Calculated properties

PBEsol gives RuWP2 in P6_3/mmc a density of states within about 0.2 eV of the Fermi level of 0.477 states/eV per atom, a shear modulus (Hill average) of 101.3 GPa, a Young's modulus (Hill average) of 267.6 GPa, an elastic constant C11 of 313.1 GPa, an elastic constant C12 of 201.8 GPa and an elastic constant C13 of 188.6 GPa.
r2SCAN predicts that Y6C3Se2S in C2/m (at 4.5 GPa) (remark: without LO-TO splitting) has a highest zone-center phonon of 481 cm⁻¹.
r2SCAN gives wurtzite AlN in P63mc (-2% uniaxial strain along [0001]) a mean transverse strain of 0.417 %.
MACE-MPA-0 (machine-learned potential) predicts that Ti3TaIn2 in P4/mmm (at 7.5 GPa) has a volume of 18 Å³ per atom.
Experiment gives LiZnP (F-43m) at ambient pressure a band gap of 2.12 eV (95 K). rSCAN predicts that half-Heusler LiZnP (at 12 GPa) has a calculated band gap of 1.4 eV.
WC predicts that SrYAu2Ga2 in P-3m1 has a density of states within about 0.2 eV of the Fermi level of 0.530 states/eV per atom.
rev-vdW-DF2 gives YAgAu2 in I4/mmm a density of states within about 0.2 eV of the Fermi level of 0.492 states/eV per atom and a mean Fermi velocity of 7.340 10⁵ m/s.
PET-OMat-S (machine-learned potential) gives BaSnTe in P-6m2 a bulk modulus of 28 GPa.
r2SCAN gives Pd2AuIn3 in P-3m1 (remark: without LO-TO splitting) a highest zone-center phonon of 143 cm⁻¹.
PBEsol predicts that YCdGa in P6_3mc (at 4 GPa) has a calculated band gap of 0.0 eV.
PBEsol predicts that YScZnIn in F-43m (remark: doubtful) has an electron-phonon coupling constant λ of 0.237.
SCAN predicts that TiZrSSe3 in P3m1 has a density of states within about 0.2 eV of the Fermi level of 0.305 states/eV per atom.